First-principles data

According to HSE06, a H(O) center (6-fold site) in tetragonal SrTiO3 (I4/mcm) (sublattice concentration 1/24) has a theoretical largest energy gap near the Fermi level of 3.200 eV and a theoretical energy of the lowest unoccupied state relative to the highest occupied state of 0.000 eV. Experimentally, undoped SrTiO3 (perovskite, I4/mcm) has a band gap of 3.22 eV (single crystal, 8 K, photoluminescence).